Computed values

Measurements on LuFe2O4 (R-3m) find a net moment of 0.414 μB/atom (a saturated moment, from the magnetisation).
Task: estimate the optB88-vdW result for rhombohedral LuFe₂O₄ (space group R3̄m) (spins alternating (10-10) planes).
Answer: magnetic moment 0.00 μB/atom